First-principles data

formula	symmetry	method	volume [Å³/atom]	measured
Fe2As	P4/nmm	DFT-PBEsol	12.2	volume 13.10 Å³/atom (diffraction)